[PBEsol] LuAu4 in C2/m: cell volume per atom = 18 Å3/atom
[PBEsol] GaO2SbSe in P4mm, -0.75% (001) biaxial strain: cell volume per atom = 16 Å3/atom
[r2SCAN] Co5In2Ni in R3m: cell volume per atom = 14 Å3/atom
[PET-MAD-S 1.6 (machine-learned potential)] Cu3Ga in Fm-3m: cell volume per atom = 12 Å3/atom
[optB88-vdW] B2 MoW, +1% (001) biaxial strain: cell volume per atom = 16 Å3/atom
[r2SCAN] Bi2CoFeO8 in Cmmm, at 1.5 GPa: cell volume per atom = 12 Å3/atom
[EAM (force field)] TiPdNiAl in P-6m2: cell volume per atom = 16 Å3/atom
[r2SCAN] Sr4Cu4AsPBi2 in P-6m2: cell volume per atom = 25 Å3/atom
[r2SCAN] Sn2CrTe2F2 in P-4m2, +4.5% biaxial strain in the (001) plane (remark: not the ground state): cell volume per atom = 24 Å3/atom
[vdW-DF3-opt2] rock-salt cadmium oxide, +1% (001) biaxial strain: cell volume per atom = 13 Å3/atom [expt.: unstrained CdO (Fm-3m): volume = 12.94 Å³/atom (diffraction)]
[PBE+U] Na4Mn3ZnF12 in Im-3m: cell volume per atom = 14 Å3/atom
[r²SCAN+SOC] Hg3S2Se in R3m: cell volume per atom = 27 Å3/atom
[PBEsol] BaIrPtO6 in P312, +0.5% biaxial strain in the (0001) plane (remark: doubtful): cell volume per atom = 15 Å3/atom
[PBEsol] CIn2O in R-3m, -0.8% (0001) biaxial strain: cell volume per atom = 15 Å3/atom
[MACE-MPA-0 (machine-learned potential)] BiNiSbSn in Pm: cell volume per atom = 30 Å3/atom
[r²SCAN+rVV10] LiPt8 in I4/mmm: cell volume per atom = 15 Å3/atom